{"compound": "Si3As4", "space_group": "I-42m", "method": "r²SCAN+rVV10", "volume [Å³ per atom]": 22}
{"compound": "MnSc2Se2S2", "space_group": "Cm", "method": "HSE06", "volume [Å³ per atom]": 22}
{"compound": "HfGeO4", "space_group": "I41/amd", "method": "r²SCAN", "volume [Å³ per atom]": 12, "expt.": "HfGeO4 (I41/a): volume 10.34 Å³/atom (diffraction)"}
{"compound": "calcium tin telluride (Ca3SnTe4)", "space_group": "R-3m", "method": "r²SCAN+rVV10", "volume [Å³ per atom]": 32}
{"compound": "lutetium gallium nitride (Lu3GaN)", "space_group": "Pm-3m", "method": "r²SCAN", "volume [Å³ per atom]": 19}
{"compound": "Hf3Zr3Cu2Au", "space_group": "I4mm", "method": "r²SCAN", "volume [Å³ per atom]": 20}
{"compound": "strontium lanthanum titanium nitride (Sr3LaTi4N8)", "space_group": "P2_1/m", "method": "r²SCAN", "volume [Å³ per atom]": 14}
{"compound": "BaYAlTiO6", "space_group": "Cm", "method": "r²SCAN", "volume [Å³ per atom]": 11}
{"compound": "BeB2S4", "space_group": "Pc", "method": "r²SCAN", "volume [Å³ per atom]": 14}
{"compound": "scandium selenide (Sc2Se)", "space_group": "P-3m1", "method": "r²SCAN", "volume [Å³ per atom]": 23}
{"compound": "titanium osmium telluride (Ti6OsTe2)", "space_group": "P-62m", "method": "r²SCAN+rVV10", "volume [Å³ per atom]": 18}
{"compound": "lanthanum magnesium niobium nitride (LaMg2NbN4)", "space_group": "I-42m", "method": "r²SCAN", "volume [Å³ per atom]": 14}